Simulation summary

Formula & Symmetry & Case & Theory & Result & experiment \\
\hline
tetragonal AgAuGa$_{2}$Se$_{4}$ & I$\bar{4}$ & - & PET-OMAD-S (machine-learned potential) & V/N 24.2 Å^3/atom & - \\
hexagonal Ti$_{2}$S & P6$_{3}$/mmc & - & GGA-PBEsol & V/N 15.5 Å^3/atom & Ti2S (Pnnm): volume = 14.72 Å³/atom (diffraction) \\
hexagonal CdSe & - & +1% biaxial strain parallel to (10$\bar{1}$0) & bond-order (force field) & energy relative to the unstrained structure 1.447 meV/atom; mean in-plane normal stress in the tension-positive convention 0.864 GPa & - \\
orthorhombic NbW & Cmmm & - & PET-OMAD-S (machine-learned potential) & bulk modulus 217 GPa & - \\